Calculations on L12 Pt3Ag (+2.4% equibiaxial strain in (001)) with vdW-DF3-opt2 (remark: without LO-TO splitting) yield an ω_max(Γ) of 199 cm⁻¹.
Calculations on hexagonal CaPtP (P6_3/mmc) with PBEsol (remark: without LO-TO splitting) yield an ω_max(Γ) of 348 cm⁻¹.
Calculations on cubic Pt6AgSb (Fm-3m) (constrained to the Pt6CuSb lattice) with PBEsol (remark: without LO-TO splitting) yield an ω_max(Γ) of 216 cm⁻¹.
Calculations on trigonal IrNiCu (P3m1) with MACE-MPA-0 (machine-learned potential) (remark: without LO-TO splitting) yield an ω_max(Γ) of 239 cm⁻¹.
Calculations on tetragonal AgLa2Y (P4mm) with MACE-MPA-0 (machine-learned potential) (remark: without LO-TO splitting) yield an ω_max(Γ) of 105 cm⁻¹.
With PBEsol, we obtain for orthorhombic CdHgZn3S5 (Imm2) (remark: without LO-TO splitting) an ω_max(Γ) of 316 cm⁻¹.
Calculations on rhombohedral Ga2AlB2P5 (R3m) with PET-OMAD-S (machine-learned potential) (remark: without LO-TO splitting) yield an ω_max(Γ) of 739 cm⁻¹.
Calculations on orthorhombic BaPtAs2 (Cmcm) with r²SCAN (remark: without LO-TO splitting) yield an ω_max(Γ) of 197 cm⁻¹.
Calculations on Nb3Rh (Pm-3n) (-1% biaxial strain in the (111) plane) with MACE-MPA-0 (machine-learned potential) (remark: without LO-TO splitting) yield an ω_max(Γ) of 259 cm⁻¹.
Measurements on Sn (diamond cubic (alpha-Sn), Fd-3m) find a highest zone-centre phonon of 198 cm⁻¹ (film, 300 K, Raman spectroscopy). With LDA, we obtain for alpha-Sn (Fd-3m) (remark: without LO-TO splitting) an ω_max(Γ) of 193 cm⁻¹.
With r²SCAN, we obtain for SnSi3 (P2/m) (remark: without LO-TO splitting) an ω_max(Γ) of 475 cm⁻¹.
With PET-OMAD-S (machine-learned potential), we obtain for orthorhombic CdSnPAs (I2_12_12_1) ((100) in-plane biaxial strain of +2%, no out-of-plane cell relaxation) (remark: without LO-TO splitting) an ω_max(Γ) of 302 cm⁻¹.
Calculations on monoclinic PbCdSn2Te4 (P2/m) (ε_[001] = -0.8%, uniaxial) with BEEF-vdW (remark: without LO-TO splitting) yield an ω_max(Γ) of 109 cm⁻¹.
Calculations on tetragonal Rh3PtAl4 (P4/mmm) with HSE06 (remark: without LO-TO splitting) yield an ω_max(Γ) of 387 cm⁻¹.
Calculations on rock-salt TiC (Fm-3m) with HSE03 (remark: without LO-TO splitting) yield an ω_max(Γ) of 532 cm⁻¹.
Calculations on tetragonal Ru2Al3 (I4/mmm) (-1.5% equibiaxial strain in (110)) with PET-MAD-S 1.6 (machine-learned potential) (remark: without LO-TO splitting) yield an ω_max(Γ) of 430 cm⁻¹.